First-principles data

Compound & Space group & System & expt. & Functional & Result \\
\hline
orthorhombic ZnSiN2 & Pna21 & -0.75% uniaxial strain along [100] & ZnSiN2 (Pna21): a = 5.246, b = 6.28, c = 5.022 Å (powder XRD, on the paper's own axes) & PBEsol & lattice constant a 5.201 Å; lattice constant b 6.258 Å; lattice constant c 5.034 Å; density 4.925 g/cm³; mean distance to the nearest neighbour 1.813 Å; shortest distance from Zn to its first shell of neighbours 2.023 Å \\
SrSi6N8 & Imm2 & -3% uniaxial strain along [001] & SrSi6N8 (Imm2): a = 7.855, b = 9.26, c = 4.801 Å (diffraction, on the paper's own axes) & r2SCAN & lattice constant a 7.925 Å; lattice constant b 9.335 Å; lattice constant c 4.668 Å; density 3.541 g/cm³; mean distance to the nearest neighbour 1.768 Å; shortest distance from Si to its first shell of neighbours 1.674 Å \\
4H-tin disulfide & P6$_3$mc & ε$_{biax}$ = -1.6% in the (0001) plane & unstrained SnS2 (berndtite (beta), P-3m1): density = 4.46 g/cm³; unstrained SnS2 (berndtite-4H, P63mc): a = 3.65, c = 11.8 Å & PBE+D3(BJ) & lattice constant a 3.610 Å; lattice constant c 11.80 Å; density 4.561 g/cm³; mean distance to the nearest neighbour 2.567 Å; shortest distance from S to its first shell of neighbours 2.567 Å; longest distance from S to its first shell of neighbours 2.568 Å \\
HfZrNb2O8 & P-4m2 & -2% biaxial strain in the (001) plane & - & PBE & lattice constant a 3.514 Å; lattice constant c 10.44 Å; density 7.515 g/cm³; mean distance to the nearest neighbour 2.034 Å; shortest distance from Zr to its first shell of neighbours 2.053 Å; longest distance from Zr to its first shell of neighbours 2.053 Å \\
Zr$_4$Ti$_2$NbMoSi$_8$ & Cm & uniaxial [010] strain of -1.6% & - & PBE & lattice constant a 10.35 Å; lattice constant b 7.358 Å; lattice constant c 8.542 Å; density 5.588 g/cm³; mean distance to the nearest neighbour 2.530 Å; shortest distance from Mo to its first shell of neighbours 2.644 Å \\
CoNiSi$_4$ & R-3m & - & - & PBE & lattice constant a 3.803 Å; lattice constant c 18.67 Å; density 4.899 g/cm³; mean distance to the nearest neighbour 2.311 Å; shortest distance from Ni to its first shell of neighbours 2.342 Å; longest distance from Ni to its first shell of neighbours 2.368 Å \\
TiGeSi & F222 & - & - & PBEsol & lattice constant a 4.882 Å; lattice constant b 8.355 Å; lattice constant c 8.632 Å; density 5.606 g/cm³; mean distance to the nearest neighbour 2.575 Å; shortest distance from Si to its first shell of neighbours 2.574 Å \\
α-stannous pyrophosphate & P2$_1$/c & ε$_{biax}$ = -1.5% in the (001) plane & unstrained Sn2P2O7 (amorphous): density = 4.009 g/cm³ (289.6 K, amorphous powder) & PBEsol & lattice constant a 5.126 Å; lattice constant b 9.563 Å; lattice constant c 7.278 Å; density 4.207 g/cm³; mean distance to the nearest neighbour 1.636 Å; shortest distance from Sn to its first shell of neighbours 2.105 Å \\
copper(II) sulfide & P4$_2$/mmc & - & CuS (P63/mmc): density = 4.6 g/cm³ (288 to 298 K) & PBEsol & lattice constant a 3.424 Å; lattice constant c 5.928 Å; density 4.569 g/cm³; mean distance to the nearest neighbour 2.264 Å; shortest distance from S to its first shell of neighbours 2.264 Å; longest distance from S to its first shell of neighbours 2.264 Å \\
cubic rubidium manganese fluoride & - & - & a = 4.242 Å (cubic perovskite), density = 4.3 g/cm³ (298 K, X-ray density) & PBEsol & lattice constant a 4.207 Å; density 4.403 g/cm³; mean distance to the nearest neighbour 2.278 Å \\
BaSrIrO$_4$ & I4mm & ε$_{biax}$ = -2% in the (001) plane & - & PBEsol & lattice constant a 3.871 Å; lattice constant c 13.11 Å; density 8.130 g/cm³; mean distance to the nearest neighbour 2.158 Å; shortest distance from Ba to its first shell of neighbours 2.557 Å; longest distance from Ba to its first shell of neighbours 2.865 Å \\
YScGaN3 & Imm2 & - & - & r2SCAN & lattice constant a 3.209 Å; lattice constant b 4.694 Å; lattice constant c 9.556 Å; density 5.668 g/cm³; mean distance to the nearest neighbour 2.202 Å \\
ZrTaSi$_2$ & Pmmm & - & - & PBE & lattice constant a 3.741 Å; lattice constant b 3.806 Å; lattice constant c 4.762 Å; density 8.039 g/cm³; mean distance to the nearest neighbour 2.669 Å; shortest distance from Ta to its first shell of neighbours 2.669 Å \\
rhombohedral bismuth ferrite & R3c & under an applied pressure of 2.5 GPa & BiFeO3 (R3c) at ambient pressure: density = 8.39 g/cm³ (polycrystal, X-ray); BiFeO3 (rhombohedrally distorted perovskite, R3c) at ambient pressure: a = 5.571, c = 13.868 Å (single crystal, 300 K, hexagonal setting, single-crystal X-ray diffraction) & PBE & lattice constant a 5.590 Å; lattice constant c 13.81 Å; density 8.340 g/cm³; mean distance to the nearest neighbour 2.024 Å; shortest distance from O to its first shell of neighbours 1.950 Å; longest distance from O to its first shell of neighbours 2.457 Å \\
Gd$_3$Al$_2$P$_4$ & C2/c & - & - & PBE+U & lattice constant a 12.61 Å; lattice constant b 9.852 Å; lattice constant c 6.217 Å; β of the conventional cell 93.30 ° \\
ordered MoSe$_{1.25}$Te$_{0.75}$ & P3m1 & - & - & PBE+D3(BJ) & lattice constant a 3.353 Å; lattice constant c 26.09 Å; density 7.591 g/cm³; mean distance to the nearest neighbour 2.576 Å; shortest distance from Te to its first shell of neighbours 2.701 Å; longest distance from Te to its first shell of neighbours 2.702 Å \\